compound & space group & case & theory & remark & result & observed \\
\hline
In3NPAs & #156 & - & PET-OMAD-S (machine-learned potential) & - & C44 24.01 GPa; Poisson's ratio νH in the Hill approximation 0.329; empirical Vickers hardness estimate 4.163 GPa; longitudinal wave velocity of the polycrystalline aggregate 4.375 km/s; polycrystalline shear wave velocity 2.209 km/s; Debye temperature derived from elastic moduli 260.2 K & - \\
cobalt platinum silicide CoPtSi4 & #166 & - & PET-OMat-S (machine-learned potential) & - & ΔEf -0.44 eV/atom & - \\
Nb-Cu-Co compound Nb2CuCo & #123 & uniaxial strain ∥ [110]: -3%, transverse dimensions constant & GGA-PBE & - & average nearest-neighbor distance 2.648 angstrom; shortest Co–neighbor distance in the first coordination shell 2.622 angstrom; longest Co bond length in the first coordination shell 2.724 angstrom & - \\
HfSnS4 & - & sheet & HSE06@PBE & - & valence band maximum below the vacuum level 7.22 eV & - \\
Ti2InN MAX phase & - & uniaxial strain ∥ [11-20]: -2.25%, transverse dimensions constant & r²SCAN & - & average nearest-neighbor distance 2.299 angstrom; shortest Ti–neighbor distance in the first coordination shell 2.081 angstrom; longest Ti bond length in the first coordination shell 2.101 angstrom & - \\
In3PAs2 & #156 & - & PET-OMat-S (machine-learned potential) & - & ΔEf -0.23 eV/atom & - \\
molybdenum iron boride & #127 & +2% uniaxial strain parallel to [100] & SCAN & - & computed Eg 0.00 eV & - \\
barium zirconium titanium oxide Ba2ZrTiO6 & #225 & - & LAK & doubtful: it includes the strain energy of another functional's geometry & ΔEf -3.53 eV/atom & - \\
zinc-blende boron monophosphide & - & - & GW (G0W0 from PBEsol) & - & computed Eg^dir 4.292 eV & BP (F-43m): smallest direct gap 4.25 eV (film, photo- and electroreflectance) \\
tetragonal bismuth(III) oxyiodide & - & - & PBE+D3(BJ) & - & mean atomic volume 24.3 Å^3/atom & volume 24.16 Å³/atom (diffraction) \\
scandium(III) nitride & #194 & starting prototype: NiAs & MACE-MPA-0 (machine-learned potential) & - & Debye temperature derived from elastic moduli 753.5 K & ScN (Fm-3m): Debye temperature 721 K \\
cuprite (red copper oxide) & - & pressure: 4 GPa & SevenNet-l3i5 (machine-learned potential) & - & mean atomic volume 12.6 Å^3/atom & Cu2O (Pn-3m) at ambient pressure: volume 12.96 Å³/atom (diffraction) \\
sodium thiochromite & #12 & - & r²SCAN & - & hole effective mass (harmonic mean over directions) 0.733 m₀; largest on-site spin moment 2.963 Bohr magnetons & NaCrS2 (O3-type layered, rhombohedral, R-3m): ordered moment 3 μB (for Cr, quoted experimental value) \\
InTlTeSe & #46 & - & SevenNet-l3i5 (machine-learned potential) & without LO-TO splitting & maximum zone-center phonon frequency (no LO-TO splitting) 192 cm-1 & - \\
LuEu4Hg24 & I-43m & - & PBE+U & - & ΔEf -0.22 eV/atom & - \\
Ti-Mo compound TiMo & #65 & shear strain of +1.2% between the [100] and [010] directions & GGA-PBEsol & - & lowest zone-center optical phonon frequency (negative if imaginary) 175.2 cm-1 & - \\
zinc scandium aluminum oxide Zn2Sc3AlO8 & #166 & - & GGA-PBE & doubtful: it includes the strain energy of another functional's geometry & ΔEf -2.81 eV/atom & - \\
NaAgClI & #160 & pressure: 2 GPa & GGA-PBE & - & a-axis lattice constant 4.252 angstrom; ρ 4.741 g/cm^3; average nearest-neighbor distance 2.840 angstrom; avg. NN distance at the Ag site (6 neighbors) 2.933 angstrom & - \\
Ga5P2As2Sb & I-4m2 & - & GFN1-xTB (tight binding) & - & C44 35.70 GPa; Poisson's ratio νH in the Hill approximation 0.292; empirical Vickers hardness estimate 4.488 GPa; longitudinal wave velocity of the polycrystalline aggregate 4.652 km/s; polycrystalline shear wave velocity 2.523 km/s; Debye temperature derived from elastic moduli 289.5 K & - \\
Pt-Ni compound PtNi & #164 & - & GGA-PBEsol & - & ρ 16.09 g/cm^3; average nearest-neighbor distance 2.510 angstrom; a-axis lattice constant 2.669 angstrom; unit cell dimension c 8.488 angstrom; avg. NN distance at the Pt site (12 neighbors) 2.705 angstrom & - \\
HfSiC2 & #186 & - & SevenNet-0 (machine-learned potential) & - & mean atomic volume 13.0 Å^3/atom & - \\
In4TeSeS2 & #156 & - & PBE+D3(BJ) & - & a-axis lattice constant 4.021 angstrom; unit cell dimension c 33.10 angstrom; ρ 5.231 g/cm^3; average nearest-neighbor distance 2.642 angstrom & - \\
GaB2As3 & #156 & at the lattice parameters of AlB2As3 & GGA-PBEsol & - & Hill shear modulus 70.48 GPa; Young's modulus E in the Hill approximation 171.3 GPa; C11 192.8 GPa; C12 44.23 GPa; C13 47.45 GPa; C33 243.6 GPa & - \\
hafnium germanate & #115 & - & SevenNet-l3i5 (machine-learned potential) & - & ΔEf -2.34 eV/atom & - \\